Computed values

Calculations on In2Ag2SiS6 [#9] with DD-r2SCANH with spin-orbit coupling yield a bandgap difference (lowest direct − fundamental, DD-r2SCANH) of 0.00 eV. With DFT-r2SCAN, we obtain for the (130) GaHf4N2 surface [#63] (remark: on (130), with the saddle 0.34 eV below the gas) an Ea(H2(g) dissociative adsorption, r2SCAN) of 0 eV. With r2SCAN+rVV10, we obtain for EuZnGe [P63/mmc] a bulk modulus of 59 GPa. With r2SCAN+U, we obtain for the (010) surface of CaMn3(P2O7)2 [P21/c] a surface energy σ of 0.75 J/m². Calculations on HfRhGa [P-62m] with DFT-r2SCAN yield a ΔEf of -0.87 eV atom⁻¹. Calculations on Al4GeC4 [#186] with the study of doping limits (r2SCAN, against HSE06's band edges) yield an n-type doping limit below the conduction band minimum of 1.17 eV, a p-type dopability limit above the valence band edge of 0.16 eV and a higher of the two doping limits, each measured into the gap from its band edge of 1.17 eV. Calculations on moganite (silicon(IV) oxide) [#15] with r2SCAN+rVV10 yield a crystal density of 2.74 g/cm3, a decomposition energy ΔEd (compound minus competing phases) of -454 meV/atom and an atomisation energy per atom of 6.53 eV atom⁻¹. In the lab, SiO2 (amorphous, fused quartz) shows a density of 2200 kg/m³ (298 K). In the lab, SiO2 (α-tridymite) shows a cohesive energy of 6.3675 eV per atom (0 K). With DFT-r2SCAN, we obtain for Ac4N7 [#2] a volume of 17.1 Å³/atom. Calculations on the (102) GaHg2AgSe4 surface [#121] with DFT-r2SCAN (remark: on (102), C next to Ga, H to Se) yield a r2SCAN dissociative adsorption energy of CH4 (adjacent fragments) of 0.30 eV. Calculations on the (100) A15 trichromium silicide surface with BEEF-vdW, on RPBE's structures yield a N adsorption energy (BEEF-vdW) of -1.47 eV. Calculations on Zn2CaN2 [#164] with r2SCAN+rVV10 yield a crystal density of 5.44 g/cm3, a decomposition energy ΔEd (compound minus competing phases) of -108 meV/atom and an atomisation energy per atom of 3.63 eV atom⁻¹. With r2SCAN+rVV10, we obtain for the (131) SnY3Te2 surface [#15] a surface energy σ of 0.68 J/m². With DFT-r2SCAN, we obtain for Au7Pd5 [#12] a volume of 16.4 Å³/atom. Calculations on GeSb3Te6 [#11] with r2SCAN+rVV10 yield a ΔEf of -0.05 eV atom⁻¹. With DFT-HSE06, we obtain for Na2MgAlF7 [Imma] a calculated Eg of 9.27 eV. Calculations on spinel ZnFe2O4 [Fd-3m] with DFT-r2SCAN yield a volume of 10.7 Å³/atom. Experiment gives ZnFe2O4 (Fd-3m) a volume of 10.74 Å³/atom (diffraction). With DFT-r2SCAN, we obtain for ZrSrTeO6 [#149] (remark: without LO-TO splitting) a maximum zone-center phonon frequency (no LO-TO splitting) of 688 cm-1. With r2SCAN+rVV10, we obtain for the (101) PbMgCa surface [#62] a surface energy σ of 0.83 J/m². Calculations on marcasite-type osmium diphosphide with r2SCAN+rVV10 yield a total magnetic moment per atom of 0.00 μ_B/atom. Calculations on Rh6La3Sb5 [#59] with DFT-r2SCAN yield a ΔEf of -0.92 eV atom⁻¹. Calculations on the (110) Os2Zr4N surface [#227] with the study of adsorption in HSE06 (starting from r2SCAN's structures) (remark: on one of two sides that nearly tie) yield a HSE06 ΔE_ads(H) of -1.126 eV. Calculations on the (213) Mo5B3 surface [#140] with the study of adsorption in HSE06 (starting from r2SCAN's structures) yield a HSE06 ΔE_ads(H) of -1.174 eV. With a search for surface states (r2SCAN), we obtain for BaGe2O5 (barium digermanate) [#64] a calculated surface electronic gap from a semilocal exchange-correlation functional of 2.82 eV. With B3LYP, we obtain for TaSn3Cu8S12 [#1] a largest local moment of 0.32 μ_B and a saturation magnetisation μ_0M_s of 0.02 T. With DFT-r2SCAN, we obtain for a Ga interstitial in α-plumbic oxide a Ga–host binding energy for a single guest atom of 4.21 eV, a volume occupied by a single inserted Ga atom of 30.3 Å^3 and a Ga-induced change in net cell magnetic moment (one atom added) of 0.00 μ_B. With DFT-r2SCAN, we obtain for Mo2VO6 [#136] a largest local moment of 1.14 μ_B, a saturation magnetisation μ_0M_s of 0.00 T, a Fermi-level spin polarization magnitude of 0.00 % and an energy gain of the FM state over the most stable alternative spin configuration of -21 meV per magnetic atom. With DFT-HSE06, we obtain for Y2W3O12 (yttrium tungstate) [#15] a calculated smallest direct band-gap energy Eg,dir of 5.33 eV and a calculated band gap with SOC of 5.23 eV. Calculations on LaNbN2 [P4/nmm] with DFT-r2SCAN yield a calculated Eg of 0.00 eV. With r2SCAN+D4, we obtain for B16PoSe15 [#8] a total magnetic moment per atom of 0.00 μ_B/atom. Calculations on NbHfC2 [#166] with DFT-r2SCAN yield a crystal density of 10.38 g/cm3, a decomposition energy ΔEd (compound minus competing phases) of -6 meV/atom, an atomisation energy per atom of 7.89 eV atom⁻¹ and a D(EF) of 0.31 per eV per atom. Calculations on CuPdCa3 [#11] with r2SCAN+rVV10 yield a Wulff shape elongation of 1.12, a flatness of the equilibrium crystal shape of 1.083, a surface area fraction of the dominant form on the equilibrium crystal shape of 16 %, an area-averaged γ of the equilibrium crystal shape (ECS) of 0.81 J/m², an energy of formation of a 5 nm nanocrystal of -0.167 eV atom⁻¹ and a sphericity (Wulff construction) of 0.95. With DFT-r2SCAN, we obtain for the (20-23) Zr3InN2 surface [#194] a surface energy σ of 1.69 J/m².